Calculated properties

r2SCAN meta-GGA run on intermetallic Co6Al5Ga3 (space group Pm), Pm order with 50% unlike pairs finished: electronic DOS in a window of about ±0.4 eV centered on the Fermi energy = 0.662 states/eV per atom, energy relative to the Pm ordering with 75% unlike pairs = 0.940 meV per atom
SG4 run on barium indium oxide (BaIn4O7) (space group Pmmn) finished: median optical transition energy E_med = 7.162 eV
r2SCAN meta-GGA run on Pb6S2SeTe3 (space group Pmmm), +1.5% biaxial strain in the (001) plane finished: calculated minimum direct energy gap = 0.323 eV
OFR2 run on intermetallic Nb2Ni7 (space group C2/m) finished: electronic DOS in a window of about ±0.2 eV centered on the Fermi energy = 0.769 states/eV per atom
r2SCAN meta-GGA run on silver copper gallium telluride (AgCu2GaTe4) (space group Amm2) finished: cell volume per atom = 28 Å³ per atom
r2SCAN meta-GGA run on cobalt nickel silicide (CoNiSi2) (space group Pmc21), +1% biaxial strain in the (001) plane finished: electronic DOS in a window of about ±0.2 eV centered on the Fermi energy = 0.311 states/eV per atom, strain energy = 2.144 meV per atom, ⟨σ∥⟩ (tension positive) = 2.809 GPa
N12 run on SnTi3C2Se2 (space group P3m1), at 6 GPa finished: electronic DOS in a window of about ±0.2 eV centered on the Fermi energy = 0.369 states/eV per atom
evGW0@r2SCAN run on AsNi2GaO6 (space group R3) finished: calculated minimum direct energy gap = 2.945 eV
PBEsol+DMFT run on ruthenium cobalt nickel germanide (RuCo2NiGe2) (space group P3m1) finished: max. long-lived d moment (PM state) = 0.297 μ_B, instantaneous d-shell moment (maximum over sites) = 1.433 μ_B, QP mass enhancement = 1.626
r2SCAN meta-GGA run on magnesium zinc telluride (MgZn2Te3) (space group I-4m2) finished: calculated band gap Eg = 2.1 eV
r2SCAN meta-GGA run on BaSrPdAg3Ga4 (space group I212121) finished: maximum first-shell bond length around palladium = 2.588 angstrom
MACE-MPA-0 (machine-learned potential) run on intermetallic V3Rh2Pt (space group P4/mmm) finished: formation energy per atom = -0.4 eV per atom
PET-MAD-S 1.6+D3(BJ) (machine-learned potential) run on hexagonal close-packed Ar finished: cell volume per atom = 37 Å³ per atom
HSE12 run on zinc nitride (Zn3N2) (space group R-3c) finished: calculated minimum direct energy gap = 1.361 eV; vs measured: Zn3N2 (Ia-3): band gap = 0.99 eV (film, optical gaps extrapolated to remove the Moss-Burstein shift)
r2SCAN+D3(BJ) run on titanium zirconium vanadium selenide (TiZrV2Se8) (space group P2/m), at 1 GPa finished: cell volume per atom = 21 Å³ per atom
HSE06 hybrid DFT run on barium copper silver antimonide (Ba2CuAgSb2) (space group P-6m2), -1% uniaxial strain along [11-20] finished: calculated minimum direct energy gap = 0.877 eV, strain energy = 0.807 meV per atom, tension-positive uniaxial stress = -0.888 GPa